HSE06 predicts that ZrNi2P2 (space group I4/mmm) ((100) in-plane biaxial strain of +1%) has a calculated energy gap of 0.00 eV.
r2SCAN predicts that RbBa2TaO5 (space group Immm) ((010) biaxial strain, ε∥ = +1.6%, ε⊥ = 0) has a calculated energy gap of 3.62 eV.
PBEsol gives CsInMo2O8 (space group P-3m1) (fixed RbInMo2O8 cell) a calculated energy gap of 4.24 eV.
RS-DDH gives LiBiTi2O6 (space group Pmm2) a calculated energy gap of 4.80 eV.
LDA predicts that MgSnAsP (space group I212121) (fixed MgGeAsP cell) has a calculated energy gap of 1.06 eV.
HSE06 predicts that NiO (nickel monoxide) (space group R-3m) (uniaxial strain ∥ [1-100]: -2%) (remark: doubtful: the k-points may have missed a band edge, or a crossing of bands) has a calculated energy gap of 4.58 eV. Measurements on unstrained NiO (R-3m) find a band gap of 4.0 eV (powder, O K-edge x-ray emission and absorption).
HSE06 gives Sb2Ga2AlN5 (space group R3m) a calculated energy gap of 0.00 eV.
HSE06 predicts that SrCaPt2Cd (space group Imm2) has a calculated energy gap of 0.00 eV.
DD-RSH-CAM predicts that Cs3AuCl2 (space group I4/mmm) has a calculated energy gap of 4.54 eV.
AM05 gives HfSi2 (hafnium disilicide) (space group P6222) a calculated energy gap of 0.00 eV. When HfSi2 (Cmcm) is measured, the band gap is 0 eV (metallic, no gap).
r2SCANh gives KCu2NbS4 (space group Ama2) a calculated energy gap of 2.71 eV.
r2SCAN predicts that Na4PdPtH4 (space group Cmmm) has a calculated energy gap of 0.00 eV.
PBEsol predicts that Cs3RbI4 (space group Cmmm) has a calculated energy gap of 3.86 eV.
r2SCAN gives LuVN2 (space group P63/mmc) (fixed LuNbN2 cell) (remark: doubtful: the gap is so narrow that the bands may be crossed or inverted) a calculated energy gap of 0.14 eV.
HSE06 gives K2Tl3InBr6 (space group C2) ((001) biaxial strain, ε∥ = +1.5%, ε⊥ = 0) a calculated energy gap of 3.32 eV.
HSE06 predicts that AuGaSn (space group F-43m) (fixed NiGaSn cell) has a calculated energy gap of 0.00 eV.
HSE06 predicts that Ag2O3 (disilver trioxide) (space group Fdd2) has a calculated energy gap of 1.95 eV.
HSE06 predicts that CdSnPAs (space group I212121) has a calculated energy gap of 0.71 eV.
HISS predicts that AgZnAsO4 (space group I-4) ((001) in-plane biaxial strain of +1.5%) has a calculated energy gap of 3.77 eV.
LDA predicts that V2MoCr (space group F-43m) ((001) in-plane biaxial strain of -1.5%) has a calculated energy gap of 0.00 eV.
AM05 gives BaSrAgBi (space group F-43m) ((111) in-plane biaxial strain of +4.5%) a calculated energy gap of 0.00 eV.
HSE06 predicts that In4AlAs5 (space group I-4) (on the lattice of In4AlP5) has a calculated energy gap of 1.49 eV.
optB88-vdW gives TiInSeS (space group R3m) a calculated energy gap of 0.00 eV.
RS-DDH gives BaZrN2 (space group I-42d) a calculated energy gap of 3.28 eV. In the lab, BaZrN2 (P4/nmm) shows a band gap of 1.97 eV (polycrystal, optical absorption edge).
revM06 predicts that HfO2 (hafnium dioxide) (space group Pbcn) has a calculated energy gap of 8.47 eV. Experiment gives HfO2 (amorphous) a band gap of 5.7 eV (electron energy loss spectroscopy).
r2SCAN-L gives zinc-blende cadmium(II) sulfide (space group F-43m) ((110) biaxial strain, ε∥ = +1%, ε⊥ = 0) a calculated energy gap of 1.25 eV. As measured, unstrained CdS (F-43m) has a band gap of 2.5 eV.
HSE06 gives YAgZn (space group P-6m2) (on the lattice of YAgAl) a calculated energy gap of 0.00 eV.
GAM gives Y2CuAgSn (space group Pm) (remark: doubtful: it relaxed to a cell whose proportions differ from the given one's by over 8%) a calculated energy gap of 0.00 eV.
revM11 gives BaY2O4 (barium yttrium oxide) (space group Fd-3m) ((110) biaxial strain, ε∥ = +2.25%, ε⊥ = 0) a calculated energy gap of 9.63 eV.
r2SCAN-L predicts that hexagonal yttrium disilicide has a calculated energy gap of 0.00 eV. Experiment gives YSi2 (phase not stated) a band gap of 0 eV (metallic, no gap).
HSE06 predicts that GaAl4N2P3 (space group I-4m2) (+1.6% biaxial strain in the (001) plane) has a calculated energy gap of 0.77 eV.
vdW-DF-cx predicts that CsYSTe (space group R3m) has a calculated energy gap of 1.07 eV.